DFT results

CoSO4 (Cmcm), -1.2% biaxial strain in the (100) plane; r²SCAN; mean atomic volume 10.9 Å³ per atom; vs experimental value: unstrained CoSO4 (Pnma): volume 11.45 Å³/atom (diffraction)
TiSnSr2O6 (P4/mmm); r²SCAN; enthalpy of formation -2.98 eV/atom
L12 TiCo3 (Pm-3m); PBEsol; elastic constant C44 171.0 GPa; Hill-averaged Poisson ratio 0.286; longitudinal sound speed in the polycrystalline material 6.856 km/s; transverse acoustic velocity v_T in polycrystalline form 3.753 km/s; θ_D from elastic constants 561.6 K
Zn2CuAg (P4/mmm), +4.5% axial strain along [110] at fixed cross-section; PBE; average distance from each atom to its closest neighbor 2.619 Å; shortest Zn–neighbor distance in the first coordination shell 2.565 Å; maximum first-shell bond length around zinc 3.084 Å
ZrTa4C5 (R-3m); PBEsol; DOS within ~0.2 eV of E_F 0.281 states/eV per atom
Cd5S4Se (Imm2); TPSS (remark: doubtful: it includes the strain energy of another functional's geometry); enthalpy of formation -0.60 eV/atom
MoTi (Cmmm), uniaxial strain ε = -0.8% along [010]; PBE; mean atomic volume 15.9 Å³ per atom
RbCdBr3 (rubidium cadmium bromide) (Pm-3m); GW (G₀W₀@PBE); calculated minimum direct band gap 2.769 eV
Lu4Ti3O12 (R-3), at 16 GPa; MACE-MPA-0 (machine-learned potential); mean atomic volume 10.2 Å³ per atom
GeBiGaTe4 (I-4m2); PBE; crystal density 6.572 g/cc; average distance from each atom to its closest neighbor 2.965 Å; cell parameter a 6.099 Å; lattice constant c 11.71 Å; mean bond length between the Ga site and its 6 nearest neighbours 2.993 Å
Hg3ZnS2Se2 (I4/mmm); PBE; crystal density 8.345 g/cc; average distance from each atom to its closest neighbor 2.671 Å; cell parameter a 5.587 Å; lattice constant c 11.34 Å; mean bond length between the Hg site and its 6 nearest neighbours 2.862 Å
AgW4 (Fmmm), +1.2% equibiaxial strain in (001); EAM (force field); E_strain 6.737 meV/atom; mean in-plane stress (negative in compression) 5.383 GPa
Ru (Fm-3m); PBEsol; DOS within ~0.2 eV of E_F 1.045 states/eV per atom; ⟨v_F⟩ 6.956 10⁵ m/s; shear modulus (VRH average) 208.4 GPa; E_Hill 520.3 GPa; elastic constant C11 527.6 GPa; elastic constant C12 253.4 GPa; vs experimental value: Ru (P63/mmc): shear modulus 168.6 GPa, Young's modulus 475.8 GPa (single crystal, Hill average of measured single-crystal constants)
In4AsP3 (P-43m); PET-MAD-S 1.6 (machine-learned potential); mean atomic volume 26.4 Å³ per atom
B2 ruthenium aluminide; PBEsol; DOS within ~0.2 eV of E_F 0.809 states/eV per atom; ⟨v_F⟩ 5.494 10⁵ m/s; direction-averaged ω_p 7.691 eV; direction-averaged resistivity scaling figure of merit (ρ_0λ) 5.629 10⁻¹⁶ Ω m²
MoCrN2 (P-3m1), -1.5% equibiaxial strain in (0001); r²SCAN+SOC (remark: doubtful); calculated energy gap 0.00 eV
Ga2SeS, nanosheet, uniaxial strain ε_xx = -1%, x ∥ shortest lattice vector; PBE; E_strain 0.793 meV/atom; in-plane uniaxial stress (+ tensile, − compressive) -0.727 N/m
WN (tungsten mononitride) (P63mc), -2.4% equibiaxial strain in (10-10); PBEsol; DOS within ~0.2 eV of E_F 0.620 states/eV per atom; ⟨v_F⟩ 4.072 10⁵ m/s; E_strain 19.67 meV/atom; mean in-plane stress (negative in compression) -10.75 GPa
ScVSi2 (Pmc21), +4.5% uniaxial strain along [001]; PBE; DOS within ~0.2 eV of E_F 0.462 states/eV per atom; E_strain 11.77 meV/atom; stress along the uniaxial loading direction (positive for tension) 5.471 GPa
InSbSeTe2, sheet; HSEsol; calculated energy gap 0.65 eV
Ga4TeSe3 (P3m1); HSE06; calculated minimum direct band gap 1.416 eV
Sn9Ge3O16 (C222); WC (remark: doubtful: it includes the strain energy of another functional's geometry); enthalpy of formation -1.43 eV/atom
K3TaNb2O9 (Cmmm), +1% uniaxial strain along [010]; PBEsol (remark: doubtful); hole effective mass (harmonic mean over directions) 1.453 m₀
MoAg (R-3m); PBE; DOS within ~0.2 eV of E_F 0.728 states/eV per atom